Simulation summary

BGa3P4 [R3m] by r²SCAN0 => computed smallest direct gap 2.457 eV
TlSnBr3 [R-3] by LDA (remark: doubtful: it relaxed to a cell whose proportions differ from the given one's by over 8%) => computed smallest direct gap 2.717 eV
ClFISc [R3m] by HSE06+D3(BJ) => computed smallest direct gap 2.612 eV, shear modulus (Hill average) 16.82 GPa, Young's modulus (Hill average) 44.17 GPa, elastic constant C11 106.6 GPa, elastic constant C12 63.42 GPa, elastic constant C13 10.95 GPa
GaCl (gallium monochloride) [C2/m], sheared by +3.6% between the [100] and [010] axes by B3LYP => computed smallest direct gap 1.708 eV
LaNbO4 (lanthanum niobate) [I41/a], uniaxial strain ∥ [001]: -1.5% by evGW0@PBEsol => computed smallest direct gap 6.508 eV; vs experimental value: unstrained LaNbO4 (monoclinic fergusonite, C2/c): band gap 4.35 eV (powder, UV-vis diffuse reflectance)
Al2GaIn3Sb6 [Pmm2] by evGW@r²SCAN => computed smallest direct gap 1.009 eV
Ga3InP3Sb [Pm], sheared by +2.25% between the [010] and [100] axes by r2SCAN => computed smallest direct gap 0.216 eV
As2Au3CsRb2 [R-3m] by SCAN => computed smallest direct gap 1.415 eV
MgCdZn2O4 [Amm2] by LDA => computed smallest direct gap 0.671 eV
GaN3Sc2 [P-3m1] by PBEsol0 => computed smallest direct gap 3.839 eV
CaSbO2Cl [P21/m], -2% biaxial strain in the (001) plane by r2SCAN => computed smallest direct gap 4.344 eV
magnesium aluminate spinel, uniaxial strain ∥ [110]: +2% by PBEsol => computed smallest direct gap 5.049 eV
Ag3RbTe2 [P-3m1], +1.6% equibiaxial strain in (0001) by HSE06 => computed smallest direct gap 2.807 eV
AsAu2O8P [C2] by PBEsol (remark: doubtful: two programs disagree under PBEsol) => computed smallest direct gap 1.930 eV
Ga3Ge2O14SbSr3 [P321] by TPSS => computed smallest direct gap 3.590 eV
InSb3Se4Te2 [R3m] by HSE06 => computed smallest direct gap 0.845 eV
Al3AsPSb [Cm], sheared by +6.75% between the [010] and [001] axes by vdW-DF-cx => computed smallest direct gap 0.701 eV
Ca6S5Se [C2/m], -3% uniaxial strain along [100] by evGW0@r²SCAN => computed smallest direct gap 4.944 eV
Rb2K3NaO2Te [Pmm2] by RS-DDH => computed smallest direct gap 2.658 eV
Al3NPAs [P3m1] by HSE06 => computed smallest direct gap 0.186 eV
Ca3NSb [Pm-3m] by GW (G0W0@PBE) => computed smallest direct gap 0.975 eV
AlB4N3P2 [R3m], -2% equibiaxial strain in (0001) by r²SCANh => computed smallest direct gap 2.058 eV
K3F2Br [Immm], +4.5% uniaxial strain along [100], other dimensions held by HSE06 => computed smallest direct gap 5.707 eV, energy relative to the unstrained cell 4.201 meV/atom, uniaxial stress, positive in tension 1.101 GPa
Br2O2Sr2Zn [C2/m], lattice fixed to that of Sr2ZnO2I2 by LDA => computed smallest direct gap 3.185 eV
cubic boron phosphide, sheared by +4.5% between the [110] and [001] axes by PBEsol+D3(BJ) => computed smallest direct gap 2.785 eV; vs experimental value: BP (F-43m): smallest direct gap 4.25 eV (film, photo- and electroreflectance)
Au2Rb2Se4Th [C2/m] by HSE06 => computed smallest direct gap 1.627 eV
HP3-silicon disulfide, +1.6% biaxial strain parallel to (100), zero out-of-plane strain by r2SCAN => computed smallest direct gap 3.726 eV
KInH2F4 [I422] by HSE06 => computed smallest direct gap 5.207 eV, hole mass (harmonic mean over directions) 0.972 m_e
Pb4SSe2Te [R3m] by HSE06 => computed smallest direct gap 0.925 eV
Cs2F6NaRh [Fm-3m], +4.5% equibiaxial strain in (001) by HSE06 => computed smallest direct gap 4.345 eV
Al2GaN4Sc [Pmm2] by DSH => computed smallest direct gap 4.398 eV
Cd4Se7Zn3 [R3m], lattice fixed to that of Cd4Zn3S7 by PBEsol => computed smallest direct gap 0.827 eV